Computed values

We ran Boltzmann equation in r2SCAN+rVV10 on CuGaTeS (space group Cc) and found that its relative coherence contribution to the lattice thermal conductivity at 300 K (BTE, r2SCAN) is 1.00 %, its ratio of κ_L in the most conductive direction to that in the least conductive at 300 K (Boltzmann transport, r²SCAN) is 1.27, its lattice contribution to the thermal conductivity along the least conducting axis at 300 K, calculated by solving the BTE with the r²SCAN functional is 7.80 W m-1 K-1, its r2SCAN BTE mode-averaged phonon linewidth normalized by frequency at 300 K is 1.70 % and its directionally averaged lattice thermal conductivity κ_L at 300 K from the r2SCAN phonon BTE is 8.83 W m-1 K-1.
We ran Boltzmann equation in r2SCAN+rVV10 on Cd2ZnTe2Se (space group Cmc21) and found that its relative coherence contribution to the lattice thermal conductivity at 300 K (BTE, r2SCAN) is 2.98 %, its ratio of κ_L in the most conductive direction to that in the least conductive at 300 K (Boltzmann transport, r²SCAN) is 1.14, its lattice contribution to the thermal conductivity along the least conducting axis at 300 K, calculated by solving the BTE with the r²SCAN functional is 3.29 W m-1 K-1, its r2SCAN BTE mode-averaged phonon linewidth normalized by frequency at 300 K is 2.15 % and its directionally averaged lattice thermal conductivity κ_L at 300 K from the r2SCAN phonon BTE is 3.51 W m-1 K-1.
When AgInTe2 (space group I-42d) is calculated with Boltzmann equation in r2SCAN+rVV10, the relative coherence contribution to the lattice thermal conductivity at 300 K (BTE, r2SCAN) is 5.81 %, the ratio of κ_L in the most conductive direction to that in the least conductive at 300 K (Boltzmann transport, r²SCAN) is 1.09, the lattice contribution to the thermal conductivity along the least conducting axis at 300 K, calculated by solving the BTE with the r²SCAN functional is 1.54 W m-1 K-1, the r2SCAN BTE mode-averaged phonon linewidth normalized by frequency at 300 K is 4.98 % and the directionally averaged lattice thermal conductivity κ_L at 300 K from the r2SCAN phonon BTE is 1.58 W m-1 K-1. Measurements on it find a thermal conductivity of 1.5 W/(m K) (chalcopyrite).
We ran Boltzmann equation in r2SCAN on BaZnO2 (barium zinc oxide) (space group #152) and found that its relative coherence contribution to the lattice thermal conductivity at 300 K (BTE, r2SCAN) is 9.00 %, its ratio of κ_L in the most conductive direction to that in the least conductive at 300 K (Boltzmann transport, r²SCAN) is 1.15, its lattice contribution to the thermal conductivity along the least conducting axis at 300 K, calculated by solving the BTE with the r²SCAN functional is 2.74 W m-1 K-1, its r2SCAN BTE mode-averaged phonon linewidth normalized by frequency at 300 K is 3.20 % and its average lattice thermal conductivity at 300 K (r2SCAN) is 2.9 W m-1 K-1.
When Ba3Si2As4 (space group #15) is calculated with Boltzmann equation in r2SCAN, the relative coherence contribution to the lattice thermal conductivity at 300 K (BTE, r2SCAN) is 12.41 %, the ratio of κ_L in the most conductive direction to that in the least conductive at 300 K (Boltzmann transport, r²SCAN) is 1.40, the lattice contribution to the thermal conductivity along the least conducting axis at 300 K, calculated by solving the BTE with the r²SCAN functional is 1.01 W m-1 K-1, the r2SCAN BTE mode-averaged phonon linewidth normalized by frequency at 300 K is 1.95 %, the directionally averaged lattice thermal conductivity κ_L at 300 K from the r2SCAN phonon BTE is 1.15 W m-1 K-1 and the average lattice thermal conductivity at 300 K for a grain size of 50 nm (r2SCAN) is 0.8 W m-1 K-1.
When BaSe3 (barium triselenide) (space group #113) is calculated with Boltzmann equation in r2SCAN, the relative coherence contribution to the lattice thermal conductivity at 300 K (BTE, r2SCAN) is 9.12 %, the lattice thermal conductivity anisotropy κ_max/κ_min at 300 K (r2SCAN) is 1.11, the lowest directional κ_L at 300 K (r2SCAN) is 0.96 W m-1 K-1, the r2SCAN average phonon linewidth-to-frequency ratio at 300 K is 3.6 % and the directionally averaged lattice thermal conductivity κ_L at 300 K from the r2SCAN phonon BTE is 1.02 W m-1 K-1. As measured, it has a thermal conductivity of 1.07 W/(m K) (polycrystal, 295 K, total thermal conductivity of a semiconductor).
When Ag2MgMnO4 (space group #10) is calculated with Boltzmann equation in r2SCAN, the relative coherence contribution to the lattice thermal conductivity at 300 K (BTE, r2SCAN) is 0.94 % and the r2SCAN average phonon linewidth-to-frequency ratio at 300 K is 0.8 %.
We ran Boltzmann equation in r2SCAN on RhSbSe (space group #198) and found that its relative coherence contribution to the lattice thermal conductivity at 300 K (BTE, r2SCAN) is 0.79 %, its ratio of κ_L in the most conductive direction to that in the least conductive at 300 K (Boltzmann transport, r²SCAN) is 1.00, its lattice contribution to the thermal conductivity along the least conducting axis at 300 K, calculated by solving the BTE with the r²SCAN functional is 16.13 W m-1 K-1, its r2SCAN BTE mode-averaged phonon linewidth normalized by frequency at 300 K is 0.25 % and its directionally averaged lattice thermal conductivity κ_L at 300 K from the r2SCAN phonon BTE is 16.13 W m-1 K-1.
We ran Boltzmann equation in r2SCAN on Cu2ZnO4 (space group #141) and found that its relative coherence contribution to the lattice thermal conductivity at 300 K (BTE, r2SCAN) is 2.00 %, its ratio of κ_L in the most conductive direction to that in the least conductive at 300 K (Boltzmann transport, r²SCAN) is 4.65, its lattice contribution to the thermal conductivity along the least conducting axis at 300 K, calculated by solving the BTE with the r²SCAN functional is 6.99 W m-1 K-1, its r2SCAN BTE mode-averaged phonon linewidth normalized by frequency at 300 K is 1.20 % and its average lattice thermal conductivity at 300 K (r2SCAN) is 23.98 W m-1 K-1.
We ran Boltzmann equation in r2SCAN on SrZn2O3 (space group #71) and found that its relative coherence contribution to the lattice thermal conductivity at 300 K (BTE, r2SCAN) is 9.72 %, its ratio of κ_L in the most conductive direction to that in the least conductive at 300 K (Boltzmann transport, r²SCAN) is 1.21, its lattice contribution to the thermal conductivity along the least conducting axis at 300 K, calculated by solving the BTE with the r²SCAN functional is 4.13 W m-1 K-1, its r2SCAN BTE mode-averaged phonon linewidth normalized by frequency at 300 K is 4.98 % and its average lattice thermal conductivity at 300 K (r2SCAN) is 4.55 W m-1 K-1.
When β-gallium mononitride is calculated with Boltzmann equation in r2SCAN, the relative coherence contribution to the lattice thermal conductivity at 300 K (BTE, r2SCAN) is 1.00 %, the ratio of κ_L in the most conductive direction to that in the least conductive at 300 K (Boltzmann transport, r²SCAN) is 1.00, the lattice contribution to the thermal conductivity along the least conducting axis at 300 K, calculated by solving the BTE with the r²SCAN functional is 224.11 W m-1 K-1, the r2SCAN BTE mode-averaged phonon linewidth normalized by frequency at 300 K is 0.20 % and the average lattice thermal conductivity at 300 K (r2SCAN) is 224.1 W m-1 K-1. Experiment gives GaN (P63mc) a thermal conductivity of 2.3 W/(cm K) (bulk).
When Sr2Pb3O8 (space group #12) is calculated with Boltzmann equation in r2SCAN, the relative coherence contribution to the lattice thermal conductivity at 300 K (BTE, r2SCAN) is 3.92 %, the ratio of κ_L in the most conductive direction to that in the least conductive at 300 K (Boltzmann transport, r²SCAN) is 1.37, the lowest directional κ_L at 300 K (r2SCAN) is 4.88 W m-1 K-1, the r2SCAN BTE mode-averaged phonon linewidth normalized by frequency at 300 K is 2.04 % and the directionally averaged lattice thermal conductivity κ_L at 300 K from the r2SCAN phonon BTE is 5.79 W m-1 K-1.